{"formula": "silver scandium selenide (AgScSe2)", "sg": "P3m1", "xc": "PBEsol", "calculated energy band gap [eV]": 1.0}
{"formula": "Ti2SiMoC4", "sg": "P3m1", "case": "-1% biaxial strain in the (0001) plane", "xc": "HSE06", "density of states within about 0.4 eV of the Fermi energy [states/eV per atom]": 0.253}
{"formula": "zinc-blende MgSe", "sg": "F-43m", "case": "-1.5% biaxial strain in the (001) plane", "xc": "mBJ", "median energy of optical transitions [eV]": 7.384}
{"formula": "2H delafossite CuO2Y", "case": "-1.2% biaxial strain in the (10-10) plane", "experiment": "unstrained CuO2Y (phase not stated): optical gap 3.5 eV", "xc": "evGW0@r2SCAN", "calculated energy band gap [eV]": 3.8}
{"formula": "rhenium fluoride (ReF6)", "sg": "R-3", "case": "at 1 GPa", "xc": "HSE06+D3(BJ)", "calculated energy band gap [eV]": 1.8}
{"formula": "β-Li3O4Ta", "case": "-1% uniaxial strain along [001]", "xc": "r2SCAN", "electron band mass [m0]": 1.59}
{"formula": "Ti4NbCo5", "sg": "P4/mmm", "case": "-0.8% biaxial strain in the (100) plane", "xc": "PBEsol+DMFT", "largest persistent d-electron local moment in the paramagnet [Bohr magnetons]": 0.433, "maximum equal-time d-shell moment [Bohr magnetons]": 1.752, "QP mass enhancement": 1.495}
{"formula": "D022 Al3Nb", "sg": "I4/mmm", "xc": "MVS", "density of states within about 0.2 eV of the Fermi energy [states/eV per atom]": 0.161, "average v_F [10⁵ m/s]": 3.297}
{"formula": "VCo intermetallic", "sg": "Pm-3m", "xc": "v2-sregTM", "density of states within about 0.2 eV of the Fermi energy [states/eV per atom]": 0.671, "average v_F [10⁵ m/s]": 3.021, "spin polarization around the Fermi energy [%]": 65.22, "maximum site-projected spin moment [Bohr magnetons]": 1.329}
{"formula": "Pd2AlSn", "sg": "P21/c", "xc": "r2SCAN", "cell volume per atom [Å³/atom]": 17}
{"formula": "CN2Pb", "sg": "P63/mmc", "experiment": "CN2Pb (Pnma): density 6.8 g/cm³", "xc": "r2SCAN", "lattice constant a [angstrom]": 3.976, "lattice parameter c [angstrom]": 10.18, "density [g/cm3]": 5.890, "mean NN distance [angstrom]": 1.586}
{"formula": "yttrium platinum silicide (Y2Pt5Si2)", "sg": "P4/mmm", "xc": "HSE06", "polycrystalline shear modulus in the Voigt-Reuss-Hill approximation [GPa]": 63.86, "isotropic Young's modulus in the Voigt–Reuss–Hill (VRH) scheme [GPa]": 169.9, "elastic stiffness c11 [GPa]": 225.2, "elastic stiffness c12 [GPa]": 111.9, "elastic stiffness c13 [GPa]": 144.2, "elastic stiffness c33 [GPa]": 272.3}
{"formula": "MgZrN2", "sg": "I41/amd", "xc": "PBEsol", "formation energy per atom [eV atom⁻¹]": -1.5}
{"formula": "Fe3Co2Pt6Ni intermetallic", "sg": "Amm2", "case": "at 3 GPa", "xc": "PBEsol", "lattice constant a [angstrom]": 2.668, "unit-cell parameter b [angstrom]": 5.348, "lattice parameter c [angstrom]": 21.88, "density [g/cm3]": 16.11, "mean NN distance [angstrom]": 2.613, "shortest Ni–neighbor distance in the first coordination shell [angstrom]": 2.617}
{"formula": "ordered GaP0.4As0.4Sb0.2", "sg": "R3m", "xc": "r2SCAN", "lattice constant a [angstrom]": 4.012, "lattice parameter c [angstrom]": 49.25, "density [g/cm3]": 4.949, "mean NN distance [angstrom]": 2.419}
{"formula": "Al6As3GaN4", "sg": "R3m", "xc": "PET-MAD-S 1.6 (machine-learned potential)", "minimum optical phonon frequency ω_min at the Γ point (imaginary modes negative) [cm-1]": 46.97}
{"formula": "β-Cr2N", "case": "at 16 GPa", "experiment": "Cr2N (P-31m) at ambient pressure: volume 9.97 Å³/atom (diffraction)", "xc": "r2SCAN", "cell volume per atom [Å³/atom]": 9}
{"formula": "TiWMn intermetallic", "sg": "I4mm", "xc": "LDA", "density of states within about 0.2 eV of the Fermi energy [states/eV per atom]": 0.450, "average v_F [10⁵ m/s]": 5.235}
{"formula": "TiNi3 intermetallic", "sg": "I4/mmm", "xc": "HSE06", "remark": "doubtful: it includes the strain energy of another functional's geometry", "total energy with respect to the P63/mmc structure [meV per atom]": 67.24}
{"formula": "cadmium zinc selenide (Cd5Zn2Se7)", "sg": "R3m", "xc": "SevenNet-0 (machine-learned potential)", "polycrystalline shear modulus in the Voigt-Reuss-Hill approximation [GPa]": 14.60, "isotropic Young's modulus in the Voigt–Reuss–Hill (VRH) scheme [GPa]": 39.67, "elastic stiffness c11 [GPa]": 69.15, "elastic stiffness c12 [GPa]": 35.94, "elastic stiffness c13 [GPa]": 33.25, "elastic stiffness c33 [GPa]": 77.82}
{"formula": "AsCuLi2S4", "sg": "Pc", "xc": "HSE06", "calculated E_g (direct) [eV]": 2.629}
{"formula": "TaTi2 intermetallic", "sg": "Fd-3m", "xc": "WC", "total magnetic moment per atom [μB per atom]": 0.5}
{"formula": "chromium iron cobalt boride (Cr6FeCoB4)", "sg": "Amm2", "xc": "SCAN", "density of states within about 0.4 eV of the Fermi energy [states/eV per atom]": 0.693}
{"formula": "B19 TiPt", "sg": "Pmma", "case": "+2% biaxial strain in the (100) plane", "experiment": "unstrained TiPt (Pm-3m): volume 16.26 Å³/atom (diffraction)", "xc": "PBEsol", "cell volume per atom [Å³/atom]": 15}
{"formula": "thallium copper zirconium selenide (Tl2Cu2ZrSe4)", "sg": "C2/m", "case": "+1% biaxial strain in the (001) plane, other dimensions held", "xc": "PBEsol", "remark": "doubtful: the gap is so narrow that the bands may be crossed or inverted", "calculated E_g (direct) [eV]": 0.026}
{"formula": "Heusler Co2FeGa", "xc": "LDA", "density of states within about 0.2 eV of the Fermi energy [states/eV per atom]": 0.485, "average v_F [10⁵ m/s]": 3.927, "spin polarization around the Fermi energy [%]": -7.75, "maximum site-projected spin moment [Bohr magnetons]": 2.593}
{"formula": "Cu2ZnTiS2Se2", "sg": "Aem2", "xc": "LDA", "density of states within about 0.4 eV of the Fermi energy [states/eV per atom]": 0.466}
{"formula": "Nb4TiC5", "sg": "R-3m", "xc": "HSE06", "density of states within about 0.2 eV of the Fermi energy [states/eV per atom]": 0.235}
{"formula": "ordered Al0.5Ga0.5N", "sg": "P3m1", "xc": "ωB97X", "remark": "doubtful: it includes the strain energy of another functional's geometry", "relative energy vs. P-3m1 ordering [meV per atom]": 1.874}
{"formula": "epsilon-NTa", "sg": "P-62m", "case": "+3% uniaxial strain along [1-100], other dimensions held", "experiment": "unstrained NTa (ε, hexagonal, P-62m): band gap 0 eV (a metal, no gap)", "xc": "TM", "calculated energy band gap [eV]": 0.0}
{"formula": "lanthanum hydride (LaH3)", "sg": "P63/mmc", "experiment": "LaH3 (Fm-3m): optical gap 1.87 eV", "xc": "revM06", "calculated energy band gap [eV]": 2.7}
{"formula": "C8H8BrNSe2", "sg": "P21", "case": "at 2 GPa", "xc": "LDA", "electron band mass [m0]": 1.74}